Computed values

ZrTaTe$_4$ [P$\bar{3}$m1, no. 164], under uniaxial strain of -0.75% in the [11$\bar{2}$0] direction | LDA | volume: 26 Å³ per atom
Nb$_3$Mo$_3$Al$_2$ [Pmm2, no. 25] | PBEsol | volume: 16 Å³ per atom
MoGa4 [Immm], at 8 GPa | AM05 (remark: doubtful) | density of states within about 0.2 eV of the Fermi level: 0.192 states/eV per atom
NaCuS [P4/nmm, no. 129], biaxially strained by +3% in the (001) plane | PBEsol | lattice constant a: 3.978 Å | lattice constant c: 6.423 Å | density: 3.875 g/cm³ | mean distance to the nearest neighbour: 2.561 Å | shortest distance from S to its first shell of neighbours: 2.419 Å | longest distance from S to its first shell of neighbours: 2.419 Å
HfPtSi2 [Pmn21] | PET-MAD-S 1.6 (machine-learned potential) | bulk modulus: 160 GPa
RhNiAl$_2$ [P4/mmm, no. 123], (001) plane strained biaxially by -3.6%, remaining dimensions unchanged | PET-OMat-S (machine-learned potential) (remark: without LO-TO splitting) | top optical phonon: 422 cm⁻¹
ordered In$_{0.5}$Ga$_{0.5}$Te [P$\bar{6}$m2, no. 187] | r2SCAN+D4 (remark: doubtful: it includes the strain energy of another functional's geometry) | energy of formation: -0.4 eV per atom
tungsten disulfide [P6$_3$/mmc, no. 194] | LDA | volume: 17 Å³ per atom [experiment: volume = 17.68 Å³/atom (diffraction)]
Si$_2$CGe [P$\bar{4}$m2, no. 115] | r2SCAN | volume: 15 Å³ per atom
Au$_2$SiCO [Amm2, no. 38] | PBEsol | density: 10.92 g/cm³ | mean distance to the nearest neighbour: 2.004 Å | lattice constant a: 10.89 Å | lattice constant b: 2.563 Å | lattice constant c: 9.812 Å | mean distance from the Si site to its 9 nearest neighbours: 2.791 Å
SnGe$_2$C [P3m1, no. 156] | LDA | volume: 18 Å³ per atom
CuVOSe [Pmm2] | PBEsol | density: 6.027 g/cm³ | mean distance to the nearest neighbour: 2.043 Å | lattice constant a: 3.548 Å | lattice constant b: 3.759 Å | lattice constant c: 4.327 Å | mean distance from the Cu site to its 4 nearest neighbours: 2.199 Å
IrRhAl$_6$ [P$\bar{6}$m2, no. 187] | r2SCAN+SOC (remark: doubtful: it includes the strain energy of another functional's geometry) | energy of formation: -0.6 eV per atom
MgIr2O4 [Fd-3m] | PBE | lowest optical phonon at the zone centre (negative if imaginary): 127.5 cm⁻¹
Na2V2B2O7 [P-31c] | PBE+U | energy of formation: -2.5 eV per atom
GaAlSe$_3$ [Cm, no. 8] | MACE-MPA-0 (machine-learned potential) | bulk modulus: 38 GPa
ordered GaP$_{0.25}$As$_{0.75}$ [R3m, no. 160] | PBEsol | theoretical smallest direct gap: 0.675 eV [experiment: GaP0.25As0.75 (alloy, F-43m): band gap = 1.72 eV (film, photoluminescence)]
Sn5STe4 [I4/mmm], +1% biaxial strain in the (001) plane, other dimensions held | PBE | energy relative to the unstrained cell: 2.201 meV/atom | mean in-plane stress, positive in tension: 1.108 GPa
ordered Hf$_{0.25}$Ti$_{0.75}$O$_2$ [C2/m, no. 12], biaxially strained by -2% in the (100) plane | GFN1-xTB (tight binding) (remark: doubtful: the result may have an error that comes from the set-up or the analysis) | mean electron mass: 1.41 electron masses
InFeO$_3$ [R$\bar{3}$c, no. 167] | RPBE | net moment: 0.5 μB per atom
ordered Sc$_{0.5}$In$_{0.5}$N [C2/m, no. 12], biaxially strained by +3% in the (001) plane | PBEsol | mean electron mass: 0.15 electron masses
lanthanum diantimonide [Cmce, no. 64], biaxially strained by -2.4% in the (001) plane | PBEsol (remark: doubtful) | density of states within about 0.4 eV of the Fermi level: 0.346 states/eV per atom | energy relative to the unstrained cell: 11.54 meV/atom
AgInSTe [C2, no. 5], ordered C2 structure | r2SCAN (remark: doubtful: it includes the strain energy of another functional's geometry) | energy relative to the I212121 order: 3.620 meV/atom
In$_3$Cu$_5$O$_4$ [Cm, no. 8] | rSCAN (remark: doubtful) | density of states within about 0.4 eV of the Fermi level: 0.179 states/eV per atom